Simulation summary

1. wurtz-kesterite SnZnLi2Se4: revPBE+D3 theoretical lowest direct bandgap 1.71 eV; vs expt.: band gap 2.0 eV (monoclinic)
2. 2H-tin(IV) sulfide (P-3m1, No. 164), on the r2SCAN+rVV10 structure: B3LYP (remark: it relaxed far from the starting structure) theoretical lowest direct bandgap 3.08 eV; vs expt.: smallest direct gap 2.88 eV (CdI2 type, single crystal, forbidden direct transitions, optical absorption)
3. antifluorite K2O (Fm-3m): BEEF-vdW theoretical lowest direct bandgap 2.05 eV
4. Ga4SnSe7 (Pc): vdW-DF2 theoretical lowest direct bandgap 1.18 eV; vs expt.: band gap 2.55 eV (monoclinic, single crystal)
5. marcasite-type RuSb2 (Pnnm): r2SCANh theoretical lowest direct bandgap 1.01 eV; vs expt.: smallest direct gap 0.79 eV (orthorhombic marcasite-type, single crystal, along c, infrared reflectivity)
6. Ba2SmInSe5 (Cmc21): vdW-DF3-opt2 (remark: 4f levels left out) theoretical lowest direct bandgap 0.94 eV
7. SnGa2GeS6 (Fdd2, No. 43): MS2 theoretical lowest direct bandgap 1.70 eV
8. Cu2MgSiS4 (Pmn21): r2SCAN+rVV10 theoretical lowest direct bandgap 2.23 eV; vs expt.: band gap 3.2 eV (orthorhombic)
9. calcite-type gallium borate (R-3c, No. 167), on the r2SCAN structure: QSGW with the vertex theoretical lowest direct bandgap 8.09 eV
10. manganese germanium diphosphide chalcopyrite: hybrid DFT (HSE06) theoretical lowest direct bandgap 2.38 eV
11. Sn2SrSe4 (Fdd2, No. 43): rev-vdW-DF2 (remark: it relaxed far from the starting structure) theoretical lowest direct bandgap 1.14 eV
12. sillenite-type TiBi12O20, on the r2SCAN structure: HSE06 with spin-orbit coupling theoretical lowest direct bandgap 3.49 eV
13. cubic lutetia: revPBE+D3 theoretical lowest direct bandgap 3.74 eV; vs expt.: band gap 5.8 eV (cubic)
14. InSb2Se4Br (C2/m, No. 12): HSEsol theoretical lowest direct bandgap 1.65 eV; vs expt.: band gap 1.35 eV (UV-vis diffuse reflectance)
15. Cs5P5Se12 (P-4), on the r2SCAN+rVV10 structure: HLE17 theoretical lowest direct bandgap 1.85 eV; vs expt.: optical gap 2.17 eV (approximate absorption edge)
16. BaLa2In2S7 (Pbam), on the r2SCAN structure: HSE06 with spin-orbit coupling theoretical lowest direct bandgap 2.23 eV
17. barium pentatitanate (P21/c, No. 14): hybrid DFT (HSE06) theoretical lowest direct bandgap 4.38 eV
18. lead hafnate (Pbam, No. 55): DFT (r2SCAN) theoretical lowest direct bandgap 3.25 eV; vs expt.: band gap 3.4 eV (perovskite, optical measurement)
19. CsTa3O12Se2 (P-3m1, No. 164): revTPSS theoretical lowest direct bandgap 2.72 eV
20. B1 rubidium bromide, on the r2SCAN+rVV10 structure: QSGW theoretical lowest direct bandgap 8.55 eV; vs expt.: band gap 7.2 eV (rock salt, mostly low-temperature values)
21. calomel (mercury(I) chloride): HSEsol theoretical lowest direct bandgap 4.14 eV
22. iridium diselenide (Pnma, No. 62): r2SCANh theoretical lowest direct bandgap 1.13 eV
23. rock-salt vanadium monoxide: HSE06+D3 theoretical lowest direct bandgap 3.47 eV
24. LiH (Fm-3m): r2SCANh theoretical lowest direct bandgap 4.21 eV